DFT results

Crystal & Symmetry & System & Functional & Atomic volume [Å³ per atom] & expt. \\
\hline
AlBNSb & No. 25 & - & rev-vdW-DF2 & 16.4 & - \\
AgCuAl$_{2}$ intermetallic & No. 8 & +0.8% uniaxial strain parallel to [001] & vdW-DF & 16.4 & - \\
rock-salt indium monoarsenide & No. 225 & +1.6% uniaxial strain parallel to [110] & PET-MAD-S 1.6 (machine-learned potential) & 23.1 & unstrained InAs (F-43m): volume 27.79 Å³/atom (diffraction) \\
LiOsO$_{3}$ (lithium osmate) & No. 167 & -1.5% (10$\bar{1}$0) biaxial strain & PBE & 9.9 & - \\
beta-trisilicon tetranitride & - & at p = 6 GPa & PBE+D3(BJ) & 10.3 & Si3N4 (P63/m) at ambient pressure: volume 10.42 Å³/atom (diffraction) \\
hafnium zirconium niobium nitride (HfZrNbN$_{3}$) & No. 164 & +3% (0001) biaxial strain & PBEsol & 11.6 & - \\
RhCuAl2 & P4/mmm & +1% biaxial strain in the (001) plane & PET-OMAD-S (machine-learned potential) & 13.1 & - \\
MgZnTe2 & Cm & - & r²SCAN & 31.1 & - \\